PW91 predicts that silicon-I has a cell volume per atom of 20.5 Å3/atom. Experiment gives it a volume of 20.02 Å³/atom (diffraction).
PBEsol predicts that Ga2AlP3 (P3m1) has an electron band mass of 0.36 mₑ.
r2SCAN gives SrSi2 (P6/mmm) (on the lattice of SrGa2) a D(E) averaged from about 0.2 eV below to about 0.2 eV above EF of 0.592 states/eV per atom, a mean magnitude of the group velocity on the Fermi surface of 6.403 10⁵ m/s, a polarization-averaged intraband plasma energy of 5.556 eV, an in-plane Drude plasma frequency of 6.460 eV, a Drude plasma frequency for light polarized along c of 3.023 eV and a directionally averaged resistivity–mean free path product of 12.22 10⁻¹⁶ Ω m².
PBEsol predicts that zinc-blende BP (F-43m) (-0.5% uniaxial strain along [111]) has a computed minimum direct energy gap of 3.323 eV. When BP (F-43m) is measured, the smallest direct gap is 4.25 eV (film, photo- and electroreflectance).
LDA predicts that cubic cadmium fluoride (10 GPa) has a cell volume per atom of 11.6 Å3/atom. In the lab, CdF2 (Fm-3m) at ambient pressure shows a volume of 13.03 Å³/atom (diffraction).
LDA gives Ga2AlP2Sb (I-4m2) an electron band mass of 0.10 mₑ.
PBEsol predicts that L12 TiPd3 has a cell volume per atom of 14.4 Å3/atom. When it is measured, the volume is 13.94 Å³/atom (diffraction).
PBEsol predicts that Cu2As (P4/nmm) (remark: without LO-TO splitting) has a highest phonon wavenumber at q = 0 (without LO–TO splitting) of 235 cm⁻¹.
PET-OMAD-S (machine-learned potential) predicts that half-Heusler niobium iron antimonide (6 GPa) has a cell volume per atom of 16.5 Å3/atom.
r2SCAN predicts that InGaBN3 (Imm2) has a computed minimum direct energy gap of 1.406 eV.
GFN1-xTB (tight binding) predicts that fluorite-type CoSi2 (Fm-3m) (+1% uniaxial strain along [110]) has a cell volume per atom of 13.7 Å3/atom. As measured, unstrained CoSi2 (Fm-3m) has a volume of 12.87 Å³/atom (diffraction).
PBE predicts that SrGa4 (I4/mmm) has a D(E) averaged from about 0.2 eV below to about 0.2 eV above EF of 0.225 states/eV per atom.
PET-OMat-S (machine-learned potential) predicts that NbRuRhGa (P4mm) has a Voigt–Reuss–Hill shear modulus of 55.75 GPa, a Young's modulus (Voigt–Reuss–Hill average) of 153.2 GPa, an elastic tensor component C11 of 260.4 GPa, an elastic tensor component C12 of 161.2 GPa, an elastic tensor component C13 of 189.4 GPa and an elastic tensor component C33 of 228.7 GPa.
PBEsol predicts that AlIn3P4 (P-43m) has a computed band-gap energy of 1.19 eV. Experimentally, AlIn3P4 (alloy, P63mc) has a band gap of 2.05 eV (nanostructure, 300 K, cathodoluminescence).
PBEsol on HSE06 bands+SOC predicts that zinc-blende AlAs (F-43m) (-0.75% biaxial strain in the (001) plane) has a spherically averaged electron mobility μn (300 K) of 509.2 cm² V⁻¹ s⁻¹, an electron mobility at 300 K averaged over directions in the strained plane of 439.7 cm² V⁻¹ s⁻¹, a 300 K electron mobility, perpendicular to the plane of strain of 648.4 cm² V⁻¹ s⁻¹, an orientation-averaged mobility of holes at 300 K of 224.2 cm² V⁻¹ s⁻¹, an average hole drift mobility in the plane of strain at 300 K of 241.4 cm² V⁻¹ s⁻¹ and a μh (300 K, perpendicular to the strained plane) of 189.7 cm² V⁻¹ s⁻¹. In the lab, unstrained AlAs (F-43m) shows a hole mobility of 100 cm²/(V s) (approximate). In the lab, unstrained AlAs (cubic, F-43m) shows an electron mobility of 180 cm²/(V s) (300 K).
PET-OMat-S+D3(BJ) (machine-learned potential) predicts that rocksalt barium telluride ((110)-plane biaxial strain: +2%, cell clamped out of plane) has a strain energy per atom of 7.332 meV per atom and an average of the two in-plane principal stresses (tension taken as positive) of 1.312 GPa.
PET-OMat-S+D3(BJ) (machine-learned potential) gives zinc-blende ZnSe (F-43m) (+2% biaxial strain in the (001) plane) a strain energy per atom of 4.008 meV per atom and an average of the two in-plane principal stresses (tension taken as positive) of 1.383 GPa.
PBEsol predicts that TiZr2NbN4 (P-6m2) has a computed band-gap energy of 0.00 eV.
LDA gives Nowotny–Juza LiCdN a Voigt–Reuss–Hill shear modulus of 32.32 GPa, a Young's modulus (Voigt–Reuss–Hill average) of 88.24 GPa, an elastic tensor component C11 of 215.5 GPa, an elastic tensor component C12 of 55.61 GPa, an elastic tensor component C44 of 15.75 GPa and a νH of 0.365.
LDA predicts that NbGa3 (I4/mmm) has a cell volume per atom of 15.1 Å3/atom. In experiments on it, the volume is 15.65 Å³/atom (293 K, diffraction).
PBE predicts that Ca2ZnN2 (I4/mmm) (remark: without LO-TO splitting) has a highest phonon wavenumber at q = 0 (without LO–TO splitting) of 666 cm⁻¹.
PBEsol gives Ti3NbH8 (Pm-3m) a heat of formation of -0.55 eV per atom.
GW (G₀W₀@PBEsol) gives CdZnTe2 (P-4m2) a computed minimum direct energy gap of 1.594 eV.
r2SCAN predicts that WMoIrPt (Pmm2) has a bulk modulus of 328 GPa.